First-principles data

MACE-MPA-0 (machine-learned potential) run on La3Ru2Sn7 (#10), point defect As_Sn (site 2 of 4), 1/14 substitution finished: ΔE_sub = -0.37 eV
r²SCAN run on RuAgSn4 (#69), neutral point defect Ag_Ru, 24-site supercell finished: average outward displacement of the defect's nearest neighbors = 0.082 Å, maximum host-atom displacement Δr_max = 0.126 Å
SevenNet-0 (machine-learned potential) run on IrB (#187) finished: volume per atom = 11.0 Å^3/atom
PBEsol run on La3NbO7 (#20) finished: Hill shear modulus = 62.44 GPa, Hill-averaged Young's modulus = 157.7 GPa, Poisson's ratio (Voigt–Reuss–Hill average) = 0.263; vs observed: La3NbO7 (Pnma): Poisson's ratio 0.267 (polycrystal, 97.3% dense, ultrasonic pulse-echo)